{"compound": "Ti3Mo3Al2C4", "space_group": "P-3m1", "system": "at p = 12 GPa", "method": "AM05", "remark": "doubtful: the average over energy may be far from the value at the Fermi level itself, and can even change the other way", "DOS near EF (about ±0.4 eV) [states/eV per atom]": 0.429}
{"compound": "InAgSi2O6", "space_group": "I-42m", "system": "at p = 4 GPa", "method": "r2SCAN", "calculated energy band gap [eV]": 0.73}
{"compound": "2H-WSe2", "space_group": "P63/mmc", "system": "+1.5% biaxial strain in the (0001) plane", "method": "PBE+D3(BJ)", "static k value": 13.4, "experimental value": "unstrained WSe2 (P63/mmc): static permittivity = 16 (in the basal plane)"}
{"compound": "TaNbN2", "space_group": "Fdd2", "method": "PBE", "DOS near EF (about ±0.4 eV) [states/eV per atom]": 0.183}
{"compound": "PtBiSb", "space_group": "R3", "system": "-0.5% (0001) biaxial strain", "method": "r2SCAN", "cell volume per atom [Å^3/atom]": 24.3}
{"compound": "CdMgTe2", "space_group": "P3m1", "method": "PBEsol+D3(BJ)", "cell volume per atom [Å^3/atom]": 32.5}
{"compound": "TlSbPBr", "space_group": "R3m", "system": "+1.6% (0001) biaxial strain", "method": "PBEsol", "cell volume per atom [Å^3/atom]": 27.7}
{"compound": "TlGaTe2", "space_group": "I4/mcm", "system": "-4.5% uniaxial strain along [001]", "method": "PBEsol", "lowest Γ-point phonon frequency excluding acoustic modes (imaginary reported as negative) [cm⁻¹]": 20.75}
{"compound": "H4NF", "space_group": "P63mc", "system": "+6.75% shear strain between [1-100] and [0001]", "method": "PBE", "energy difference ΔE with respect to the unstrained lattice [meV atom⁻¹]": 0.762, "stress in shear [GPa]": 0.341}
{"compound": "Si5GeSb8", "space_group": "Pm", "method": "PET-OMat-S (machine-learned potential)", "formation enthalpy [eV per atom]": 0.36}
{"compound": "Sr2TiRuO6", "space_group": "I4/m", "system": "-1.2% (100) biaxial strain", "method": "PBE", "remark": "doubtful", "net spin moment [μ_B/atom]": 0.20}
{"compound": "MgZnO2", "space_group": "Cm", "system": "+2.4% uniaxial strain along [010]", "method": "PBE", "calculated energy band gap [eV]": 1.80, "experimental value": "MgZnO2 (alloy, P63mc): band gap = 4.5 eV (film)"}
{"compound": "Zn3GeTe", "space_group": "Pmmm", "method": "LDA", "cell volume per atom [Å^3/atom]": 21.0}
{"compound": "CdI2-type manganese iodide", "method": "LDA", "remark": "not the ground state", "cell volume per atom [Å^3/atom]": 31.1}
{"compound": "zirconium trichloride", "space_group": "P63/mcm", "system": "+0.8% (0001) biaxial strain", "method": "r²SCAN+D3(BJ)", "a [Å]": 6.394, "lattice constant c [Å]": 6.001, "volumetric mass density [g/cm^3]": 3.088, "nearest-neighbor distance averaged over all atoms [Å]": 2.544, "shortest bond length from Zr to its first coordination sphere [Å]": 2.544, "distance from Zr to its farthest first-shell neighbor [Å]": 2.544, "experimental value": "unstrained ZrCl3 (phase not stated): density = 3.05 g/cm³; unstrained ZrCl3 (β-TiCl3 type, P63/mcm): a = 6.36 Å (X-ray diffraction)"}
{"compound": "TlInS2-II", "space_group": "R-3m", "system": "+4.5% shear strain between [0001] and [11-20]", "method": "HSE06@PBE", "calculated energy band gap [eV]": 0.94, "experimental value": "unstrained TlInS2 (C2/c): band gap = 2.2 eV (indirect)"}
{"compound": "Cs2Pt3S2Se2", "space_group": "Fmm2", "system": "uniaxial strain ∥ [100]: +3%", "method": "PBEsol", "remark": "without LO-TO splitting", "highest-frequency Γ mode without LO–TO splitting [cm⁻¹]": 347}
{"compound": "LiAu2", "space_group": "P6/mmm", "method": "PBEsol", "formation enthalpy [eV per atom]": -0.30}
{"compound": "D022 titanium trialuminide", "space_group": "I4/mmm", "method": "PBE", "cell volume per atom [Å^3/atom]": 15.9}
{"compound": "Pb3STe2", "space_group": "I4/mmm", "system": "I4mm ordered phase", "method": "PBEsol0", "remark": "doubtful: it includes the strain energy of another functional's geometry", "total energy with respect to the I4/mmm-ordered phase [meV atom⁻¹]": -0.021}
{"compound": "vacancy-ordered double perovskite rubidium hexaiodoplatinate", "system": "+3% (001) biaxial strain", "method": "PBEsol", "remark": "without LO-TO splitting", "highest-frequency Γ mode without LO–TO splitting [cm⁻¹]": 184}
{"compound": "W3MoS4Se4", "space_group": "Pmm2", "system": "-1% biaxial strain in the (010) plane", "method": "PBE+D3(BJ)", "distance from W to its farthest first-shell neighbor [Å]": 2.518, "perpendicular strain ε⊥ along the (010) normal [%]": 0.358}
{"compound": "InGa2Al2P5", "space_group": "Imm2", "system": "-2.4% (010) biaxial strain", "method": "LDA", "calculated direct gap Eg,dir [eV]": 0.953}
{"compound": "Y2TaSbO8", "space_group": "Cm", "method": "r2SCAN", "remark": "doubtful", "directionally averaged hole effective mass (harmonic mean) [m_0]": 2.064}